Simulation summary

## orthorhombic ZrS [Pmmn, No. 59], Hf<sub>Zr</sub>, 12.5% Hf doping, +1% biaxial strain in the (100) plane
PBE results
density of states within about 0.4 eV of the Fermi energy: 0.602 states/eV per atom

## (11-20) alpha-LiAlO<sub>2</sub> surface, 5.7-Å-thick slab
r²SCAN results
electron affinity: 2.11 eV

## (10-10) hexagonal Ta<sub>2</sub>NbN<sub>3</sub> surface [P-62m, No. 189], 9.0-Å-thick slab
PBE results
density of states within about 0.2 eV of the Fermi energy: 0.490 states/eV per atom

## Ge4Te3Se, sheet
PET-OMAD-S (machine-learned potential) results
alloy formation energy referenced to the corresponding GeSe and GeTe sheets: 5.027 meV/atom

## CdI2-type TiTe<sub>2</sub>, neutral H<sub>i</sub>, 27-atom supercell
vdW-DF-cx results
density of states within about 0.4 eV of the Fermi energy: 0.494 states/eV per atom

## PdTeSe [P3m1], neutral Pd interstitial, 27-atom cell, from the pure elements
PBE results
remark: doubtful: it includes the strain energy of another functional's geometry
formation enthalpy: 1.13 eV

## (0 1 0) monoclinic AlBN<sub>2</sub> surface [Cm, No. 8], 4.1-Å-thick slab
PBEsol results
specific surface energy: 2.07 J/m^2

## monoclinic AlGaN<sub>2</sub> [Cm, No. 8], neutral H<sub>i</sub>, 32-atom supercell at -1% (11-20) epitaxial strain
PBEsol results
max. displacement of host atoms: 0.522 angstrom

## Ta3TiC4 [Cmmm], neutral Ta vacancy (site 1 of 2), 32-atom cell, from the pure elements
r²SCAN results
formation enthalpy: 4.56 eV

## monoclinic Zn<sub>4</sub>SnGe<sub>3</sub>O<sub>12</sub> [Cm, No. 8]
PBEsol results
remark: doubtful: it includes the strain energy of another functional's geometry
formation energy from the elements: -1.49 eV/atom

## (1 1 1) cubic NiSi<sub>2</sub> surface [Fm-3m, No. 225], 9.3-Å-thick slab
LDA results
density of states within about 0.2 eV of the Fermi energy: 0.319 states/eV per atom

## (0 0 1) wolframite-type NiWO<sub>4</sub> surface, 9.8-Å-thick slab
PBEsol results
remark: not the ground state
mean nearest-neighbour distance: 1.847 angstrom
geometric slab thickness excluding atomic radii: 9.036 angstrom
shortest interatomic contact: 1.768 angstrom

## (1 0 0) monoclinic Te<sub>5</sub>Se surface [C2, No. 5], 11.7-Å-thick slab
HSE06@PBE results
theoretical smallest direct gap: 1.143 eV

## WMoS2O2, sheet
HSE06 results
VBM depth below vacuum: 6.12 eV

## c-BN
non-SCC DFTB+LJ (tight binding) results
V/N: 6.7 A^3/atom
lab value: volume = 5.91 Å³/atom (diffraction)

## 4H-PbI<sub>2</sub>, 2D sheet, thickness of 2 layers
PBE0@PBE results
VBM depth below vacuum: 7.16 eV

## (0 1 0) orthorhombic PdAuSn<sub>8</sub> surface [C222, No. 21], 17.3-Å-thick slab
PET-OMat-S (machine-learned potential) results
specific surface energy: 0.30 J/m^2

## RhBi, (10-10)-oriented slab, ≈7 Å thick, Bi → Mg substitution at the outermost Bi sites
PBE results
remark: doubtful
density of states within about 0.2 eV of the Fermi energy: 0.590 states/eV per atom

## monoclinic Pt<sub>2</sub>GeSi [Pm, No. 6], Al<sub>Ge</sub> (site 4 of 4), 1 of 8 replaced
r²SCAN results
remark: doubtful: the average over energy may be far from the value at the Fermi level itself, and can even change the other way
density of states within about 0.4 eV of the Fermi energy: 0.231 states/eV per atom

## (0 0 1) tetragonal Fe<sub>2</sub>CoO<sub>3</sub> surface [I4/mmm, No. 139], 19.0-Å-thick slab
PET-OMat-S (machine-learned potential) results
specific surface energy: 0.68 J/m^2

## monoclinic HfZrCl<sub>8</sub> [P2, No. 3]
HSE06@PBE results
theoretical band gap E<sub>g</sub>: 5.23 eV

## orthorhombic AlOCl [Pmmn, No. 59], F<sub>O</sub>, 1 of 8 replaced
LDA results
remark: doubtful: it includes the strain energy of another functional's geometry
ΔE<sub>sub</sub>: 3.53 eV

## rhombohedral InAlPAs [R3m, No. 160]
PET-OMat-S (machine-learned potential) results
V/N: 24.9 A^3/atom

## zinc-blende AlP [F-43m], (110) surface, 5.8 Å film
PW91 results
electron affinity: 5.06 eV